First-principles data

β-mercury(II) sulfide (F$\bar{4}$3m) by PBEsol → K$_0$ 60 GPa [measured: HgS (P3221): bulk modulus 19.4 GPa (powder, high-pressure X-ray diffraction to 20 GPa)]
RbKH$_2$S$_2$O$_6$ (P$\bar{1}$), 2:2 superlattice by revTPSS (remark: doubtful: it includes the strain energy of another functional's geometry) → E$_f$ -1.35 eV/atom
Zr$_2$TaBi (P4/mmm) by PBEsol → average volume per atom 21.3 Å^3/atom
TaFeNi2 (P4/mmm) by PET-OMat-S (machine-learned potential) → average volume per atom 12.3 Å^3/atom
Co$_4$ZrTiSi$_4$ (P4/mmm), 1:1 superlattice by PET-OMat-S (machine-learned potential) → E$_f$ -0.70 eV/atom
YBiO$_3$ (P3m1), 1:1 superlattice by PBEsol → mean clamped-ion dielectric constant 6.117, long-wavelength index of refraction (isotropic average) 2.473, refractive index difference n$_e$ − n$_o$ 0.003
Cd$_4$MgHgSe$_4$Te$_2$ (Pmm2), 1:1 superlattice by r²SCAN → average volume per atom 30.6 Å^3/atom
SnGeSi$_2$C$_2$ (I$\bar{4}$m2), 1:1 superlattice by PBEsol → electronic DOS in a window of about ±0.4 eV centered on the Fermi energy 0.307 states/eV per atom
niobium(III) nitride (P$\bar{6}$2m) by PBEsol → E$_f$ -1.37 eV/atom [measured: NbN (phase not stated): formation enthalpy -56.2 kcal/mol (298 K)]
Zr$_2$SnPt (C2/m), 4:4 superlattice by PBEsol → average bond length from Sn to its 9 closest atoms 2.961 Å, average bond length from Pt to its 9 closest atoms 2.850 Å
LaSc$_3$As$_4$ (Cmmm) by AM05 → electronic DOS in a window of about ±0.4 eV centered on the Fermi energy 0.163 states/eV per atom
TaRu (P4/nmm) by r²SCAN → E$_f$ -0.21 eV/atom
aluminium monoselenide (I4/mmm) by AM05 (remark: doubtful: it includes the strain energy of another functional's geometry) → E$_f$ -0.51 eV/atom
Ta$_4$WRu$_3$ (P4/mmm) by BLYP+SOC → computed band gap E$_g$ 0.00 eV
NaYbSe$_2$ (P6$_3$/mmc) by PBEsol → average volume per atom 24.5 Å^3/atom [measured: NaYbSe2 (R-3m): volume 24.67 Å³/atom (298 K, diffraction)]
Ta2Zr2In2AlGa (P4mm), 3 + 3 superlattice by HSE06 → E$_f$ -0.27 eV/atom
Au$_4$CuIn (Cmmm) by r²SCAN → electronic DOS in a window of about ±0.4 eV centered on the Fermi energy 0.278 states/eV per atom
NbMo$_5$ (C2/m) by r²SCAN → E$_f$ -0.07 eV/atom
Fe3CuBi4Te4 (Pm) by SevenNet-0 (machine-learned potential) (remark: not the ground state; doubtful: it relaxed to a cell whose proportions differ from the given one's by over 8%) → θ$_D$ from the mean sound velocity 92.74 K
A15 trichromium silicide by r²SCAN → a 4.472 Å, volumetric mass density 6.833 g cm⁻³, avg. NN distance r$_{NN}$ 2.302 Å, average bond length from Cr to its 14 closest atoms 2.599 Å [measured: a = 4.555 Å (A15), density 6.4 g/cm³ (cubic, 298 K)]
AgHfZrPd (P4mm) by SCAN → electronic DOS in a window of about ±0.4 eV centered on the Fermi energy 0.489 states/eV per atom
HfCoNiSi$_3$ (R3m) by PET-OMat-S (machine-learned potential) → E$_f$ -0.51 eV/atom
AgPtCu$_2$ (P2/c), 4:4 superlattice by PET-OMat-S (machine-learned potential) → average volume per atom 14.4 Å^3/atom
BaScN3 (Pm-3m) by HISS → average volume per atom 15.6 Å^3/atom